DFT results

Task: estimate the PET-MAD-S 1.6 (machine-learned potential) result for AuAg2K3F6 [C2/m, No. 12].
Answer: volume 21.4 Å³/atom

Task: estimate the HSE result for SnZn2S4 [I-4, No. 82].
Answer: volume 22.8 Å³/atom

Task: estimate the SevenNet-0 (machine-learned potential) result for BaSeBr [Immm, No. 71] (under uniaxial strain of -1.5% in the [010] direction).
Answer: volume 37.3 Å³/atom

Task: estimate the GFN1-xTB (tight binding) result for W3MoS3Se5 [P3m1] (+2% biaxial strain in the (0001) plane) (remark: doubtful: it relaxed to a cell whose proportions differ from the given one's by over 8%).
Answer: volume 18.9 Å³/atom

Q: What does GGA-PBEsol give for CuRuMo2 [Cmmm, No. 65]?
A: The volume is 13.9 Å³/atom.

Q: What does LDA give for ZnPd5As [P4/mmm, No. 123]?
A: The volume is 14.7 Å³/atom.

Q: What does GGA-PBEsol give for TiTe [Pnma]?
A: The volume is 20.6 Å³/atom.
As measured, TiTe (P63/mmc) has a volume of 20.34 Å³/atom (diffraction).

Task: estimate the r2SCAN+D3(BJ) result for Sr2ZnAlIn2 [P1].
Answer: volume 26.3 Å³/atom